First-principles data

crystal, symmetry, case, measured, method, remark, result
Na3GdI6, "P21/c, monoclinic", -, -, "an estimate of Ce³⁺'s light (PBEsol ΔSCF and a learned potential's force constants, scaled to measurement)", -, predicted energy of the 5d–4f luminescence of Ce³⁺ 3.18 eV
Ga2Si2O7, P21/c, -, -, r2SCAN, -, density ρ 4.23 g/cm^3; formation energy with respect to competing phases 32 meV per atom; energy of cohesion 5.70 eV per atom
PbInO2, R-3m, -, -, r2SCAN, -, net spin moment 0.0 Bohr magnetons per atom
La3AsN2, "Pmmn, orthorhombic", (1 3 0)-oriented surface, -, r2SCAN, perhaps lowered by a distortion, specific surface energy 0.8 J m-2
Sc3GaO6, "Ia-3, cubic", -, -, r2SCAN+rVV10, -, splitting between the lowest and next conduction bands at the conduction band minimum 1.23 eV; closest approach in energy of the top valence band to the next lower band around the VBM 0.00 eV; minimum eigenvalue of the hole effective-mass tensor 7.17 m0; largest principal effective mass of holes 7.17 m0; abs(Ev↑ − Ev↓) 0.00 eV; vertical energy spacing from the valence band edge to the next band below 0.01 eV
Pt2Se3, "R-3m, rhombohedral", "neutral missing Se atom, μ_Se at the Se-rich limit", -, r2SCAN+rVV10, -, defect formation enthalpy ΔHf 2.1 eV
Bi4As2Se3, P-3m1, Cl on Se's site, -, a hydrogen-like model (on r2SCAN+rVV10's band mass), a hydrogen-like estimate, deepest defect transition level measured from the nearer of the VBM and CBM (HSE06) 0.00 eV; chlorine donor binding energy below the conduction band edge with the HSE06 hybrid functional 0.00 eV
Al4C2SeS, "I-4, tetragonal", Ca-on-Al substitution, -, "the study of a defect (r2SCAN, against HSE06's band edges)", -, "defect formation energy for a midgap Fermi level, minimized over the allowed atomic chemical potentials 4.43 eV; mid-gap defect formation energy minimised over sites and allowed chemical potentials 4.43 eV"
GeTe7S16, "R-3m, rhombohedral", -, -, HSE06+D3, -, cell volume per atom 23 Å³/atom
TiAlSi, "Cmcm, orthorhombic", -, -, r2SCAN, -, cell volume per atom 15 Å³/atom
SnICl, Pnma, -, -, "the study of doping limits (r2SCAN+rVV10, against HSE06's band edges)", -, n-type doping limit below the CBM 1.196 eV; EF − EV at the p-type doping limit 0.42 eV
Na2BaSi4, "Ima2, orthorhombic", -, -, r2SCAN, -, K0 29 GPa
Hf2AuAl3, "R-3m, rhombohedral", (02-21)-oriented surface, -, r2SCAN, -, specific surface energy 1.8 J m-2
Tl2Ti4O9, "C2/m, monoclinic", -, -, r2SCAN+rVV10, -, net spin moment 0.0 Bohr magnetons per atom
MgHg2Te3, "Cc, monoclinic", (0 1 0)-oriented surface, -, "band alignment (HSE06, as a correction to r2SCAN+rVV10)", -, "CBM energy above the H⁺/H₂ level at pH 7 (HSE06) -0.57 eV; OER driving force of photogenerated holes at pH 7 from HSE06 0.39 eV; min(HER margin, OER margin) at pH = 7 (HSE06, most stable surface) -0.57 eV"
CrTiN2, "R-3m, rhombohedral", (11-26)-oriented surface, -, r2SCAN+rVV10, -, work function Φ 4.0 eV
Ba2GaTe4, "P21/c, monoclinic", -, -, r2SCAN+rVV10, -, E_form -1.4 eV per atom
Sc10Ge3Sb3, "P-62m, hexagonal", (0001)-oriented surface, -, RPBE, -, RPBE molecular adsorption energy of N2 -2.68 eV
ZnIn2GeN4, Pmn21, neutral N vacancy, -, r2SCAN, unsure, vacancy-induced Δμ_tot 0.00 μB
β-Ca2SiO4, "P21/c, monoclinic", -, -, HSE06, -, calculated energy gap 6.7 eV
Na3ErV2O8, "P21/c, monoclinic", -, -, r2SCAN, -, E_form -2.8 eV per atom
SrIn2P2, P63/mmc, -, -, HSE06, -, net spin moment 0.0 Bohr magnetons per atom
Zr2AlC MAX phase, P63/mmc, -, -, r2SCAN, −0.96 eV on another face, Ead of H using r²SCAN -1.55 eV
Mg6Pb2Si, Immm, -, -, r2SCAN, -, K0 47 GPa
SrGe2P2, "P42mc, tetragonal", -, -, r2SCAN+rVV10, -, density ρ 4.20 g/cm^3; formation energy with respect to competing phases 21 meV per atom; energy of cohesion 4.01 eV per atom
Ta3AlC2 MAX phase, -, -, density = 12.2 g/cm³ (theoretical density from lattice parameters), PBEsol, -, density ρ 12.60 g/cm^3; formation energy with respect to competing phases -14 meV per atom; DOS at the Fermi level 0.08 per eV per atom
SiC6P2H18Cl4, "P21/c, monoclinic", (0 1 2)-oriented surface, -, r2SCAN+rVV10, -, specific surface energy 0.1 J m-2
NaCl-type LaBi, -, -, -, r2SCAN+rVV10, -, density ρ 7.94 g/cm^3; energy of cohesion 4.69 eV per atom; DOS at the Fermi level 0.078 per eV per atom
Si28BC3, "I-43m, cubic", -, -, B3LYP, -, calculated energy gap 0.0 eV
rock-salt PbSe, Fm-3m, -, "band gap = 0.26 eV (rocksalt, direct)", HSE06, -, calculated energy gap 0.8 eV
Y5Ru2, "C2/c, monoclinic", (3 1 1)-oriented surface, -, r2SCAN, -, specific surface energy 1.2 J m-2
SrRh2Ga2, Fddd, -, -, r2SCAN, -, cell volume per atom 20 Å³/atom